Simulation summary

spinel Zr3N4
functional: PET-MAD-S 1.6 (machine-learned potential)
volume per atom: 14 Å^3/atom
observed: Zr3N4 (I-43d): volume 10.94 Å³/atom (diffraction)

AlGa3P2As2 in Cm
functional: PBE
volume per atom: 22 Å^3/atom